Crystal; Symmetry; System; Functional; Remark; Result; observed
V₂Se₃; C2/m, #12; isolated sheet, layer count 1; r²SCAN+D3(BJ); -; "⟨d_NN⟩ 2.460 angstrom; z_max − z_min of the atomic positions 4.448 angstrom; a-axis length 3.196 angstrom; b-axis lattice constant 18.66 angstrom"; -
BaLaS₂F (100); P4/nmm, #129; film 6.3 angstroms in thickness; PET-MAD-S 1.6 (machine-learned potential); -; γ_surf 0.9 J m⁻²; -
In₂ZrCl₆ (001); C2/m, #12; film 5.7 angstroms in thickness; DFT-r2SCAN; -; calculated band gap 2.8 eV; -
FeOCl-type ZrNCl; -; -; rVV10; doubtful; hole conductivity effective mass (directional harmonic mean) 0.710 m₀; -
HfGeO₄; P4/nbm, #125; point defect Ti_Hf, 1 in every 8 substituted; DSH; -; "calculated widest gap in the density of states around E_F 5.268 eV; calculated electronic gap between occupied and empty levels 5.268 eV"; -
K₂UO₄ (001); I4/mmm, #139; film 19.8 angstroms in thickness; HSEsol; -; calculated band gap 3.9 eV; -
KAlSeTe; I2₁2₁2₁, #24; -; PET-OMAD-S (machine-learned potential); -; V/N 32 Å³/atom; -
ordered Sn₀.₆Ge₀.₁Si₀.₃; R3m, #160; neutral point defect Sn_Si (next to 1 Ge and 3 Si), 30-atom supercell; DFT-HSE06; doubtful; DOS within ~0.4 eV of E_F 0.060 states/eV per atom; -
hcp Fe; P6₃/mmc, #194; point defect Ag_Fe, 1 in every 36 substituted; DFT-PBEsol; doubtful: it relaxed to a cell whose proportions differ from the given one's by over 8%; substitution energy E_sub 2.5 eV; -
ScBN₂; P3m1, #156; -; MACE-MPA-0 (machine-learned potential); -; formation energy -0.8 eV atom⁻¹; -
Ag2PbGeS4; Ama2; neutral Ag-on-Ge antisite, 32-atom cell, from the pure elements; DFT-PBEsol; -; formation enthalpy 2.9 eV; -
FeCoSi; P-62m; -; DFT-r2SCAN; -; "DOS within ~0.4 eV of E_F 0.491 states/eV per atom; spin polarization P close to the Fermi level -58.15 %; maximum spin magnetic moment on a single atom 2.602 Bohr magnetons"; -
Mg2AsP7; P1; -; DFT-PBEsol; -; "lowest photon energy hν with α ≥ 10 μm⁻¹ 1.950 eV; optical reflectance for 589 nm light 37.61 %; 589 nm refractive index 4.080; k (589 nm) 0.594; 193 nm refractive index 1.618; k (193 nm) 2.786"; -
CdS; Cm, #8; -; Stillinger-Weber (force field); -; V/N 25 Å³/atom; CdS (F-43m): volume = 24.81 Å³/atom (diffraction)
PdTe₂; P3̄m1, #164; point defect Ge_Pd, 1 in every 9 substituted; DFT-r2SCAN; -; "a-axis length 4.071 angstrom; lattice parameter c 5.275 angstrom; ⟨d_NN⟩ (dopant site, 6-fold coordination) 2.823 angstrom; volume change per atom 1.084 %"; -
ordered In₀.₇₅Ga₀.₂₅P₀.₇₅As₀.₂₅; Amm2, #38; point defect Ti_Ga, 1 in every 4 substituted; DFT-r2SCAN; -; "net μ_spin per cell 1 Bohr magnetons; maximum spin magnetic moment on a single atom 0.810 Bohr magnetons"; -
Ag₃AsO₄; P4̄3n, #218; point defect Ta_As, with 12.5% tantalum; DFT-r2SCAN; -; DOS within ~0.4 eV of E_F 0.191 states/eV per atom; -
Pb₂SnS₃ (110); Pmmn, #59; film 11.7 angstroms in thickness; HSEsol; -; calculated smallest valence-to-conduction band gap at the same k-point 1.353 eV; -
CaBi; P63/mmc; (10-10) surface, 16.8 Å film; DFT (LDA); doubtful: it includes the strain energy of another functional's geometry; γ_surf 0.6 J m⁻²; -
CdAl₂Te₄; P4̄2m, #111; neutral point defect Al_Cd, vs. pure elements, 28 atoms/cell; DFT-r2SCAN; doubtful; formation enthalpy 1.1 eV; -
B19′ NiTi (001); -; film 9.3 angstroms in thickness; DFT-HSE06; doubtful: it includes the strain energy of another functional's geometry; γ_surf 1.9 J m⁻²; -
PtPd; P-6m2; (11-20) surface, 12.2 Å film; r²SCAN+SOC; -; work function φ 5.0 eV; -
CoNi₃ (112̄0); R3̄m, #166; film 6.1 angstroms in thickness; DFT-r2SCAN; -; magnetic moment per atom 1.1 μ_B/atom; -
CeC₂; -; (110)-oriented film, approximately 10 Å thick, with Ca on the outermost Ce sites; DFT-r2SCAN; doubtful; work function φ 2.9 eV; -